Calculated properties

MgSc2V2Cd (space group Cmmm), +1.6% biaxial strain in the (001) plane; LAK; density of states within about 0.2 eV of the Fermi level 0.469 states/eV per atom
BaSrOSe (space group P4/mmm), at 4 GPa; GGA-PBEsol; volume 24.9 Å³/atom
beta-carborundum, ε = +3% along [110], all other strain components zero; GGA-PBEsol (remark: without LO-TO splitting); highest zone-center phonon frequency 779 cm-1; vs experiment: unstrained SiC (3C (zinc blende), F-43m): highest zone-centre phonon = 797.5 cm⁻¹ (292 K, FTIR reflectance)
NiCaPI (space group R3m, No. 160); GGA-PBE; density 3.891 g/cm³; mean distance to the nearest neighbour 2.648 Å; lattice constant a 3.896 Å; lattice constant c 25.00 Å; mean distance from the Ni site to its 3 nearest neighbours 2.252 Å
HfSeTe, freestanding sheet; r2SCAN meta-GGA; electron affinity 4.72 eV
Zr3NbO8 (space group P-4m2, No. 115), P = 1.5 GPa; GGA-PBEsol; volume 10.8 Å³/atom
wurtzite GaN (space group P63mc), +2.4% uniaxial strain along [1-100], other dimensions held; PET-OMAD-S (machine-learned potential) (remark: without LO-TO splitting); highest zone-center phonon frequency 657 cm-1; vs experiment: unstrained GaN (P63mc): highest zone-centre phonon = 692 cm⁻¹ (300 K, inelastic x-ray scattering)
VTi2ZrSi4 (space group Pmm2, No. 25), P = 16 GPa; DFT-LDA; density of states within about 0.2 eV of the Fermi level 0.583 states/eV per atom
α-tellurium(IV) oxide (space group P41212, No. 92), ε = -3.6% along [110], all other strain components zero; GGA-PBEsol; mean electron effective mass 0.68 m_e
Al6P3AsSb2 (space group Pm); r2SCAN0; calculated band gap 2.22 eV
Pt6FeMn (space group P4/mmm, No. 123), +1% uniaxial deformation along [110]; r2SCAN meta-GGA; volume 14.9 Å³/atom
cubic aluminum monophosphide; optB88-vdW; shear modulus (Hill average) 50.46 GPa; Young's modulus (Hill average) 125.7 GPa; elastic constant C11 128.5 GPa; elastic constant C12 59.29 GPa; elastic constant C44 64.97 GPa
molybdenum(IV) oxide (space group I41/amd, No. 141); SCAN; density of states within about 0.2 eV of the Fermi level 0.290 states/eV per atom; spin polarisation near the Fermi level 96.47 %; largest spin moment on one atom 1.847 μB
La3InC (space group Pm-3m); GGA-PBEsol; density of states within about 0.2 eV of the Fermi level 0.730 states/eV per atom
trisodium phosphide (space group Fm-3m, No. 225); MACE-MPA-0 (machine-learned potential); volume 21.5 Å³/atom; vs experiment: Na3P (P63/mmc): volume = 23.32 Å³/atom (165 K, diffraction)
PdCoGe2 (space group Pmn21, No. 31); DFT-LDA; volume 14.0 Å³/atom
Mg4MnO5 (space group R-3m), +1.6% uniaxial strain along [0001]; GGA-PBE; mean transverse strain -0.279 %
CrPdO2 (space group C2/m, No. 12), +3% biaxial strain parallel to (001); PET-OMat-S (machine-learned potential) (remark: doubtful); volume 12.4 Å³/atom
BiTaK2O6 (space group Fm-3m, No. 225); GGA-PBEsol (remark: doubtful); mean electronic relative permittivity 5.843; long-wavelength refractive index (mean over directions) 2.417
In3GaP4 (space group R3m); DFT-LDA; calculated smallest direct gap 0.181 eV; vs experiment: In0.75Ga0.25P (P63mc): band gap = 1.6 eV (nanostructure, 10 K, photoluminescence assigned to band-to-band emission)
Au2Br3 (space group R-3c); PET-OMat-S (machine-learned potential); formation energy -0.10 eV/atom
PbFe4Si3 (space group R3, No. 146); revTPSS (remark: doubtful: it includes the strain energy of another functional's geometry); formation energy -0.10 eV/atom
lonsdaleite (carbon), +1.6% (0001) biaxial strain, out-of-plane dimension fixed; RPBE; mean electron effective mass 0.40 m_e; vs experiment: unstrained C (diamond, Fd-3m): electron mass = 0.386 m_e (single crystal, conductivity, time-resolved cyclotron resonance)
MnZrSr2O6 (space group P4/mmm, No. 123); GGA-PBE (remark: not the ground state); net magnetic moment 0.30 μB/atom
CuPt-ordered GaAlAs2 (space group R3m); GGA-PBE; volume 23.9 Å³/atom
Si3Ge5 (space group Pmm2), +1.5% biaxial strain in the (100) plane; GGA-PBEsol; energy relative to the unstrained cell 5.259 meV/atom; mean in-plane stress, positive in tension 2.557 GPa
AlGa2Sb3 (space group P3m1, No. 156); HSEsol; calculated smallest direct gap 0.838 eV
MnMgF4 (space group Cmmm, No. 65), +3% uniaxial deformation along [010]; PET-OMat-S (machine-learned potential); volume 12.9 Å³/atom
Zn2MgS2Se (space group P3m1, No. 156); HSE06@PBE; calculated smallest direct gap 2.660 eV
ReTa3S8 (space group P-6m2, No. 187), P = 1.5 GPa; PBE+D3(BJ); net magnetic moment 0.02 μB/atom
Mo2WSi6 (space group C222, No. 21), -2% uniaxial deformation along [100]; HSE06 hybrid DFT (remark: doubtful: the step to a band edge, which was taken from another method's bands, may not hold here); calculated band gap 0.46 eV
TiV2NbO8 (space group Cmm2); SevenNet-0 (machine-learned potential); volume 11.1 Å³/atom